Simulation summary

Crystal, Symmetry, Case, experiment, Method, Remark, Mean atomic volume [Å3/atom]
trigonal tellurium, "P3₁21, No. 152", +0.75% uniaxial strain along [11-20], unstrained Te (P3121): volume 33.94 Å³/atom (diffraction), MACE-MPA-0+D3(BJ) (machine-learned potential), doubtful: it relaxed to a cell whose proportions differ from the given one's by over 8%, 31
anti-rutile dititanium nitride, -, -1% biaxial strain in the (001) plane, unstrained Ti2N (P42/mnm): volume 12.37 Å³/atom (diffraction), PET-OMat-S (machine-learned potential), -, 12
Ba2La2CdO6, I4/mmm, -, -, PET-OMat-S (machine-learned potential), -, 19
CdCoSe2, R3m, -, -, DFT-PBEsol, -, 23
AlCu₂InTe₄, "I4̄, No. 82", +2.4% uniaxial strain along [110], -, DFT-PBEsol, -, 28
PdSSe, "P2₁/c, No. 14", +1% uniaxial strain along [001], -, r2SCAN+rVV10, -, 21
CdZn3O4, P3m1, -, -, PW91, -, 13
boron nitride, "P6̄m2, No. 187", -1.5% uniaxial strain along [11-20], unstrained BN (F-43m): volume 5.91 Å³/atom (diffraction), rev-vdW-DF2, -, 9
fluorite-type cobalt disilicide, "Fm3̄m, No. 225", -, volume 12.87 Å³/atom (diffraction), PET-MAD-S 1.6 (machine-learned potential), -, 12
B₃N₂P, "Amm2, No. 38", -, -, PBE+D4, -, 11
Hg₅STe₄, "R3m, No. 160", -, -, DFT-PBE, -, 35
HfTi2NiSi4, Pm, -, -, PET-OMat-S (machine-learned potential), -, 15
Ag₃Sb, "Pm3̄m, No. 221", -, Ag3Sb (Pmm2): volume 18.69 Å³/atom (diffraction), optB88-vdW, -, 20
O₅SiW, "Pm, No. 6", -, -, rev-vdW-DF2, -, 13
Mg₂PdZn, "P4/mmm, No. 123", -1% uniaxial strain along [110], -, PET-OMat-S (machine-learned potential), -, 17
γ-titanium aluminide, "P4/mmm, No. 123", -, -, DFT-PBE, -, 16
iron(III) fluoride, "Pm3̄m, No. 221", -0.8% biaxial strain in the (001) plane, unstrained FeF3 (R-3c): volume 12.98 Å³/atom (diffraction), PET-OMat-S (machine-learned potential), -, 15
Hf₂O₈SnZr, "P1, No. 1", +0.8% uniaxial strain along [001], -, DFT-r2SCAN, -, 12
HfO₈Si₂Sn, "I4̄m2, No. 119", -3.6% biaxial strain in the (001) plane, -, DFT-PBE, -, 11
galena (PbS), Fm-3m, -, volume 26.15 Å³/atom (diffraction), rVV10, -, 27
CoCuSn₂, "P6̄m2, No. 187", -, -, DFT-PBE, -, 18
aluminum arsenate, "P3₁21, No. 152", -0.8% uniaxial strain along [0001], "unstrained AlAsO4 (P3121): volume 13.63 Å³/atom (293 K, diffraction)", PET-OMat-S (machine-learned potential), -, 15
Ag₃AuGaIn₃, "Amm2, No. 38", -1% biaxial strain in the (010) plane, -, DFT-PBE, -, 20
CdHgS2, R3m, -2.4% biaxial strain in the (0001) plane, -, DFT-r2SCAN, -, 25
AsGa₂Sb, "P3m1, No. 156", -, -, PBE+D3, -, 27
CaO₉Sr₂Zr₃, "P4/mmm, No. 123", at 4.5 GPa, -, rigid-ion Morse (force field), -, 14
bismuth vanadate, "P4̄m2, No. 115", at 20 GPa, BiVO4 (Pbcn) at ambient pressure: volume 13.51 Å³/atom (diffraction), WC, -, 10
HfO₆Sr₂Ti, "Amm2, No. 38", -1.5% biaxial strain in the (100) plane, -, DFT-r2SCAN, -, 13
SnC, P63mc, at 4 GPa, -, PET-OMat-S (machine-learned potential), -, 16
wurtzite InSb, P63mc, -, InSb (F-43m): volume 33.98 Å³/atom (diffraction), CHGNet 0.3.0 (machine-learned potential), -, 37
MgGe2SnTe5, P3m1, -, -, rev-vdW-DF2, -, 28
CoFeSi₄, "R3̄m, No. 166", -, -, DFT-PBE, -, 13